| compound | space group | measured | theory | shear modulus [GPa] | Young's modulus E [GPa] | negative ratio of transverse to axial strain | mass per unit volume [g/cc] | hydrostatic bulk modulus [GPa] | universal anisotropy index A^U |
|---|---|---|---|---|---|---|---|---|---|
| ZrTiCo2 | Fm-3m | - | DFT-r2SCAN | 69.9 | 180 | 0.29 | 7.12 | 142 | 0.02 |
| La9Sb5O5 | P4/n | - | r2SCAN+rVV10 | 34.1 | 88.5 | 0.30 | 6.34 | 73.6 | 1.2 |
| trigonal Zr₁₀Ge₇ | P-31m | - | DFT-r2SCAN | 77.5 | 194 | 0.25 | 7.09 | 130 | 0.22 |
| orthorhombic Sc₂Mn₃Fe | Cmcm | - | DFT-r2SCAN | 59.9 | 142 | 0.19 | 5.38 | 76.1 | 0.09 |
| orthorhombic calcium ferrite | Cmcm | CaFe2O4 (Pnma): bulk modulus 181 GPa (synchrotron powder diffraction in a diamond anvil cell); CaFe2O4 (Pnma): density 4.81 g/cm³ | r2SCAN+U | 90.7 | 233 | 0.28 | 4.78 | 178 | 0.12 |
| monoclinic ZnSeO₃·H₂O | P2₁/c | density 3.886 g/cm³ (monoclinic, calculated from lattice parameters, X-ray density) | r2SCAN+rVV10 | 23.6 | 57.9 | 0.23 | 4.06 | 28.7 | 1.7 |
| tetragonal Cs₄BiSbCl₁₂ | I4₁/amd | - | r2SCAN+rVV10 | 7.7 | 19.7 | 0.28 | 3.83 | 14.7 | 0.42 |
| tetragonal Y₃Pd₂Al | P4/mmm | - | DFT-r2SCAN | 32.7 | 86.6 | 0.32 | 6.31 | 82.1 | 0.39 |
| tetragonal Zr₆MoZn | I4/mmm | - | DFT-r2SCAN | 46.0 | 121 | 0.31 | 7.06 | 107 | 0.21 |
| tetragonal LaMgIn₆ | P4/mmm | - | DFT-r2SCAN | 8.7 | 24.8 | 0.42 | 6.84 | 48.9 | 4.6 |
| monoclinic C₉H₁₂N₄O | P2₁ | - | r2SCAN+rVV10 | 6.2 | 16.0 | 0.30 | 1.40 | 12.6 | 0.91 |
| orthorhombic Fe₂CoAl | Pmmm | - | DFT-r2SCAN | 72.8 | 190 | 0.30 | 6.96 | 161 | 5.4 |
| marcasite chromium diantimonide | - | density 7.25 g/cm³ (loellingite, 80 K); CrSb2 (I4/mcm): bulk modulus 77 GPa (synchrotron powder XRD in a diamond anvil cell) | DFT-r2SCAN | 45.9 | 112 | 0.22 | 6.98 | 66.7 | 0.41 |
| monoclinic MnUF₆·3H₂O | C2/c | density 4.398 g/cm³ (monoclinic, X-ray density from lattice constants, X-ray diffraction) | r2SCAN+U | 24.2 | 62.8 | 0.30 | 4.43 | 47.8 | 0.68 |
| trigonal Hf₂MnZn₆ | P-3m1 | - | DFT-r2SCAN | 44.8 | 118 | 0.32 | 9.46 | 111 | 1.0 |
| ZrNbTe3 | C2/m | - | r2SCAN+rVV10 | 51.9 | 128 | 0.23 | 7.58 | 79.8 | 0.12 |
| tetragonal Rh₃SnB | I4/mcm | - | DFT-r2SCAN | 65.2 | 178 | 0.36 | 10.5 | 216 | 0.29 |
| Lu2NiSn6 | Cmmm | - | DFT-r2SCAN | 43.9 | 109 | 0.24 | 8.86 | 70.5 | 0.19 |
| orthorhombic Y₃CO₂ | Immm | - | DFT-r2SCAN | 105 | 255 | 0.21 | 5.84 | 148 | 0.08 |
| ZrZnInGa | Pmmm | - | DFT-r2SCAN | 61.6 | 154 | 0.25 | 7.75 | 101 | 0.01 |
| cubic Ba₃SrS | Pm-3m | - | r2SCAN+rVV10 | 10.4 | 26.1 | 0.26 | 3.46 | 18.2 | 0.03 |
| Sr2Au3Sn | Pmm2 | - | DFT-r2SCAN | 22.4 | 59.1 | 0.32 | 9.32 | 48.3 | 0.75 |
| tetragonal FePt₂ | I4/mmm | - | DFT-r2SCAN | 85.2 | 228 | 0.34 | 17.2 | 234 | 0.57 |
| triclinic Zn₃(HPO₄)(SeO₃)₂·H₂O | P-1 | - | DFT-r2SCAN | 25.0 | 65.7 | 0.31 | 4.05 | 58.2 | 0.41 |
| Hf3CBi2 | Immm | - | r2SCAN+rVV10 | 35.9 | 89.7 | 0.25 | 11.9 | 42.9 | 3.0 |
| orthorhombic VW₆Mo₅ | Immm | - | DFT-r2SCAN | 140 | 362 | 0.29 | 14.5 | 291 | 0.12 |
| tetragonal MnCrAsO₆ | P4₂nm | - | r2SCAN+U | 131 | 333 | 0.27 | 5.46 | 240 | 1.8 |
| orthorhombic TaPtS₅ | Cmcm | - | r2SCAN+rVV10 | 22.1 | 57.5 | 0.30 | 6.44 | 33.8 | 9.7 |
| tetragonal Sn₅As₄S | I4/mmm | - | DFT-r2SCAN | 36.2 | 92.3 | 0.27 | 6.44 | 68.3 | 0.68 |
| Ag2HgSnSe3S | Cm | - | r2SCAN+rVV10 | 11.3 | 31.0 | 0.37 | 6.27 | 40.9 | 1.3 |
| tetragonal FrAcF₄ | P4/mmm | - | DFT-r2SCAN | 22.9 | 59.6 | 0.30 | 6.70 | 50.1 | 0.45 |
| tetragonal La₂ScPt₄Ge₃ | P-4m2 | - | DFT-r2SCAN | 24.7 | 69.3 | 0.41 | 10.9 | 122 | 1.1 |